Calculated properties

## Hf(0001) coating on La2O3(0001)
r²SCAN+rVV10 with HSE06 band edges results
Schottky barrier Φn: 0.996 eV

## F-43m CdSe(110) on Fd-3m Bi2Sn2O7(110)
r²SCAN+rVV10 results
work of separation: 0.507 J m-2
shortest interfacial contact distance: 2.36 Å
interface dipole potential: 0.202 eV

## cubic KBr(100)/cubic Si(111) interface
r²SCAN+rVV10 with HSE06 band edges results
band offset VBM(KBr) − VBM(Si): -3.02 eV
band offset CBM(KBr) − CBM(Si): 1.38 eV

## F-43m CdTe(110) on F-43m AgI(110)
r²SCAN+rVV10 results
work of separation: 0.555 J m-2
shortest interfacial contact distance: 2.71 Å
interface dipole potential: -0.419 eV

## Cmcm TiSi2(021) on F-43m ZnS(110)
r²SCAN+rVV10 results
remark: this method failed a lab check: work of separation
work of separation: 0.828 J m-2

## orthorhombic ZrSi2(010)/cubic SrO(100)
r²SCAN+rVV10 results
shortest interfacial contact distance: 2.26 Å
interface dipole potential: 2.72 eV

## film of tetragonal Mo2N(100) on tetragonal BaTiO3(210)
r²SCAN+rVV10 with HSE06 band edges results
remark: this method failed a lab check: a barrier's change between two metals on one substrate
Schottky barrier Φn: 0.0963 eV
Schottky barrier Φp: 3.19 eV

## InAs/In0.625Al0.375As on In0.75Al0.25As(001)
HSE06 with spin–orbit coupling results
band offset CBM(In0.625Al0.375As) − CBM(InAs): 0.497 eV
band offset VBM(InAs) − VBM(In0.625Al0.375As): 0.231 eV
computed bandgap of InAs: 0.316 eV
computed bandgap of In0.625Al0.375As: 1.04 eV

## tetragonal RuO2(100)/hexagonal Ti2InN(10-10), fit 2
r²SCAN+rVV10 results
work of separation: 2.95 J m-2
shortest interfacial contact distance: 1.82 Å
ΔΦ (RuO2 relative to Ti2InN): 1.88 eV

## tellurium trioxide (Pnma)
DD-RSH-CAM with spin-orbit coupling results
computed Eg: 4.2 eV
expt.: TeO3 (VF3-type rhombohedral (phase I, beta-TeO3), R-3c): band gap = 3.25 eV (powder)

## PtZr electrode on amorphous Al2O3
r²SCAN with HSE06 band edges results
remark: a learned potential made the glass; doubtful
Schottky barrier Φp: 4.45 eV

## Fm-3m LiF(100) on P4/nmm LaCuOS(102), fit 2
r²SCAN+rVV10 with HSE06 band edges results
band offset VBM(LiF) − VBM(LaCuOS): -5.01 eV
band offset CBM(LiF) − CBM(LaCuOS): 3.98 eV

## cubic ZnSe(110)/cubic K3OI(100) interface
r²SCAN+rVV10 with HSE06 band edges results
band offset VBM(ZnSe) − VBM(K3OI): -1.13 eV
band offset CBM(ZnSe) − CBM(K3OI): -1.14 eV

## Cr(110) coating on YF3(010)
r²SCAN+rVV10 with HSE06 band edges results
Schottky barrier Φn: 3.16 eV

## P63/mmc Ti2GaN(0001) on P63mc AlN(11-20), fit 4
r²SCAN+rVV10 results
shortest interfacial contact distance: 2.11 Å
interface dipole potential: 1.54 eV

## P6/mmm ZrB2(0001) on Fm-3m Li3Sb(111), fit 3
r²SCAN+rVV10 results
shortest interfacial contact distance: 2.24 Å
interface dipole potential: 3.25 eV